At the DFT (r2SCAN) level, gallium aluminum nitride (Ga₂AlN₃) [Immm, #71] shows a me* of 0.30 m₀.
At the DFT-PBE level, lanthanum chromium oxide (La₂CrO₄) [I4/mmm, #139] shows an atomic volume of 13.5 A^3/atom.
At the SevenNet-0 (machine-learned potential) level, fluorite-type ScH2 [Fm-3m] shows an atomic volume of 9.1 A^3/atom. Measurements on ScH2 (Fm-3m) find a volume of 9.12 Å³/atom (diffraction).
According to DFT-PBEsol, I2 Na4 O1 [I4/mmm, #139] has a lattice parameter along the a axis of 4.634 Å, a lattice constant c of 15.88 Å, a crystal density of 3.525 g/cm^3 and an average nearest-neighbor distance of 2.560 Å. Experiment gives it a = 4.655, c = 15.94 Å (anti-K2NiF4 type).
According to rigid-ion Morse (force field), magnesium zirconium oxide (MgZrO₃) [Cm, #8] has an atomic volume of 12.2 A^3/atom.
According to DFT (r2SCAN), In3 N1 P2 [Pm, #6] (biaxial ε∥ = -1.6%, (001) plane) has a lattice parameter along the a axis of 6.749 Å, a unit-cell parameter b of 3.895 Å, a lattice constant c of 9.768 Å, a crystal density of 5.438 g/cm^3, an average nearest-neighbor distance of 2.315 Å and a min. In–1NN distance of 2.181 Å.
According to DFT-PBEsol, As2 Li1 Na1 Se4 [Cm, #8] has an atomic volume of 22.4 A^3/atom.
According to BLYP, tetragonal WO₃ [P4/nmm, #129] has a single-crystal elastic constant C33 of 119.8 GPa and a single-crystal elastic constant C44 of 52.25 GPa.